Computed values

vdW-DF-C09 run on AgPd [Pmma, orthorhombic] finished: volume = 15.7 Å³/atom
DFT (r2SCAN) run on InAlPAs [P3m1], +1.5% shear strain between [1-100] and [0001] finished: energy relative to the unstrained cell = 0.522 meV/atom, shear stress = 0.460 GPa
hybrid DFT (HSE06) run on AgCu3Nb6 [Amm2, orthorhombic], -2.25% biaxial strain parallel to (010), zero out-of-plane strain finished: density of states within about 0.2 eV of the Fermi level = 0.431 states/eV per atom, energy relative to the unstrained cell = 20.89 meV/atom, mean in-plane stress, positive in tension = -9.830 GPa
PET-OMat-S (machine-learned potential) run on NaMgSbO4 [I-4], at 20 GPa finished: lowest optical phonon at the zone centre (negative if imaginary) = 160.0 cm⁻¹
DFT (r2SCAN) run on MoZrN [P4/nmm, tetragonal], uniaxially strained by +1% along [110], zero transverse strain finished: phonon-limited resistivity at 300 K = 20.2 μΩ cm
N12 run on Heusler Co2MnGa [Fm-3m], -2% biaxial strain in the (111) plane finished: net moment = 1.01 μB/atom; vs lab value: unstrained Co2MnGa (L21 full Heusler (Cu2MnAl type), Fm-3m): saturation moment per atom = 1.012 μB (magnetometry)
hybrid DFT (HSE06) run on PtMgCdSb [F-43m, cubic] finished: computed band gap = 0.00 eV
DFT (r2SCAN) run on KCd2BO3BrCl [R3] finished: hole mass (harmonic mean over directions) = 2.214 m_e
DFT-LDA run on Cd2TeSe [P-4m2] finished: volume = 29.7 Å³/atom
rev-vdW-DF2 run on AuPd5Ta4 [Cmmm, orthorhombic] finished: computed band gap = 0.00 eV
ωB97X run on Ge5SSe2Te2 [R3m, rhombohedral], +2% isotropic strain within the (0001) plane (remark: doubtful: the k-mesh, or the interpolation on it, may be too coarse) finished: computed band gap = 5.86 eV
DFT (r2SCAN) run on iron chromium sulfide (FeCr2S4) [C2/m, monoclinic] finished: lowest optical phonon at the zone centre (negative if imaginary) = 101.9 cm⁻¹